Compound & Space group & System & observed & Method & Remark & Result \\
\hline
CdHg3Te4 & Pmn21 & - & - & PET-OMAD-S (machine-learned potential) & - & volume 34.5 Å3/atom \\
C6H8B2Te4 & P-1, #2 & - & - & rVV10 & - & volume 16.2 Å3/atom \\
Cu2ZnGeSe4 & Pmn21, #31 & -0.8% biaxial strain parallel to (100) & unstrained Cu2ZnGeSe4 (I-42m): volume 21.73 Å³/atom (diffraction) & PET-OMAD-S (machine-learned potential) & - & volume 21.2 Å3/atom \\
SrLiTeF & P4/nmm & - & - & PBEsol+D3 & without LO-TO splitting & top zone-centre optical mode 412 1/cm \\
Sr4Hf3O10 & I4/mmm, #139 & -1% biaxial strain parallel to (110) & - & HSE06 hybrid DFT & - & computed E_g 5.20 eV \\
C6H18Cr2N12 & R-3, #148 & uniaxial strain ε = +1.6% along [1-100] & - & r²SCAN+rVV10 & - & total magnetic moment per atom 0.16 μ_B/atom \\
HfZrSi2 & P4/mmm & - & - & DFT (PBEsol) & without LO-TO splitting & top zone-centre optical mode 365 1/cm \\
CaMg5ZnCu & C2/c & - & - & r2SCAN meta-GGA & - & volume 22.1 Å3/atom \\